Task: estimate the SevenNet-0 (machine-learned potential) result for Y2GaAsN4 (space group P3m1) (at 3 GPa).
Answer: volume 15.2 Å³/atom

Q: What does DFT (PBEsol) give for Co₁₀Pd₅Ni (space group Pm)?
A: The volume is 11.9 Å³/atom.

Q: What does vdW-DF-C09 give for L12 scandium trialuminide (space group Pm3̄m)?
A: The volume is 17.2 Å³/atom.

Task: estimate the DFT (PBE) result for PbCrO₂ (space group P4/mmm).
Answer: volume 14.5 Å³/atom

Q: What does PET-OMAD-S+D3(BJ) (machine-learned potential) give for AuInCl₄ (space group C2/m)?
A: The volume is 23.7 Å³/atom.

Task: estimate the DFT (PBEsol) result for ZrSi₃C₄ (space group R3m).
Answer: volume 11.8 Å³/atom

Q: What does PET-OMat-S (machine-learned potential) give for sodium manganese dioxide (space group P1̄) (ε_[001] = -0.5%, uniaxial)?
A: The volume is 11.3 Å³/atom.
Experimentally, unstrained NaMnO2 (C2/m) has a volume of 10.70 Å³/atom (diffraction).

Q: What does DFT (PBEsol) give for ordered Hg₀.₅Zn₀.₅S₀.₅Se₀.₅ (space group P3m1) ((0001) plane strained biaxially by +1.6%)?
A: The volume is 24.4 Å³/atom.

Q: What does rigid-ion Morse (force field) give for scandium aluminate (space group Cm) ((100) plane strained biaxially by -1.5%)?
A: The volume is 11.1 Å³/atom.
In experiments on unstrained ScAlO3 (Pnma), the volume is 9.30 Å³/atom (diffraction).

Task: estimate the DFT (PBE) result for LiCuZrS₃ (space group Cmcm) ((001) plane strained biaxially by +2.25%).
Answer: volume 19.1 Å³/atom

Task: estimate the GFN1-xTB (tight binding) result for Ge5C3 (space group P-43m).
Answer: volume 15.3 Å³/atom

Task: estimate the PET-OMAD-S (machine-learned potential) result for MgZn₅O₆ (space group P31m) ((101̄0) plane strained biaxially by +1%).
Answer: volume 11.9 Å³/atom